Calculated properties

| compound | space group | theory | remark | result | measured |
|---|---|---|---|---|---|
| MnGa₃Nb₁₁WO₃₆ | P1, No. 1 | r²SCAN | the magnetic order is undecided | largest atomic moment 4.06 μB | - |
| Gd₂Pd₂O₇ | P2₁, No. 4 | r²SCAN | the magnetic order is undecided | largest atomic moment 6.89 μB; magnetisation 0.00 T; lead of parallel spins over the best other order 0.0 meV per magnetic atom | - |
| MnCu3P2 | R-3m | r²SCAN | - | largest atomic moment 3.98 μB; magnetisation 0.00 T; size of the spin polarisation at Fermi level 0.00 %; lead of parallel spins over the best other order -24 meV per magnetic atom | - |
| BiVO₃ | R3c, No. 161 | r²SCAN | - | largest atomic moment 1.50 μB; magnetisation 0.38 T; lead of parallel spins over the best other order 1 meV per magnetic atom | - |
| GeTa₁₀Mo₆Se₃₁ | R3m, No. 160 | r2SCAN+rVV10 | the magnetic order is undecided | largest atomic moment 0.32 μB; magnetisation 0.00 T; size of the spin polarisation at Fermi level 4 %; lead of parallel spins over the best other order -3 meV per magnetic atom | - |
| Ni₃PtN | Pm3̄m, No. 221 | r²SCAN | the magnetic order is undecided | largest atomic moment 0.43 μB; magnetisation 0.34 T; size of the spin polarisation at Fermi level 50 %; lead of parallel spins over the best other order 1 meV per magnetic atom | - |
| TlTiTe₂ | P3̄m1, No. 164 | r²SCAN | the magnetic order is undecided | largest atomic moment 0.84 μB; magnetisation 0.00 T; size of the spin polarisation at Fermi level 0.00 %; lead of parallel spins over the best other order -1 meV per magnetic atom | - |
| NiGaF₇ | P1̄, No. 2 | r2SCAN+rVV10 | - | largest atomic moment 0.58 μB; magnetisation 0.00 T | - |
| O3-LiCrO₂ | - | r²SCAN | - | largest atomic moment 2.37 μB; magnetisation 0.00 T; lead of parallel spins over the best other order -65.4 meV per magnetic atom | ordered moment = 2.68 μB (for Cr, neutron diffraction) |
| Fe₅SiN₆ | C2, No. 5 | r²SCAN | the magnetic order is undecided | largest atomic moment 3.25 μB; magnetisation 0.36 T; size of the spin polarisation at Fermi level 100 %; lead of parallel spins over the best other order -510 meV per magnetic atom | - |
| Sc₃Pt₅Bi₄ | P4̄3m, No. 215 | r2SCAN+rVV10 | - | largest atomic moment 0.19 μB; magnetisation 0.03 T; size of the spin polarisation at Fermi level 18 % | - |
| RuIr₂O₆ | P4₂/mnm, No. 136 | r²SCAN | - | largest atomic moment 0.55 μB; magnetisation 0.03 T; size of the spin polarisation at Fermi level 3 %; lead of parallel spins over the best other order 11 meV per magnetic atom | - |
| YGe2VTe6 | Fdd2 | r²SCAN | - | largest atomic moment 1.97 μB; magnetisation 0.00 T; size of the spin polarisation at Fermi level 0.00 %; lead of parallel spins over the best other order -6 meV per magnetic atom | - |
| Fe₆GaSb₃ | R3m, No. 160 | r²SCAN | - | largest atomic moment 2.66 μB; magnetisation 1.08 T; size of the spin polarisation at Fermi level 25 %; lead of parallel spins over the best other order 7 meV per magnetic atom | - |
| half-Heusler TiNiSb | - | r²SCAN | - | largest atomic moment 0.46 μB; magnetisation 0.00 T; size of the spin polarisation at Fermi level 0.00 %; lead of parallel spins over the best other order -10 meV per magnetic atom | - |
| NaMnFeO₄ | P1̄, No. 2 | r2SCAN+U | the magnetic order is undecided | largest atomic moment 3.92 μB; magnetisation 0.00 T; lead of parallel spins over the best other order -26.9 meV per magnetic atom | - |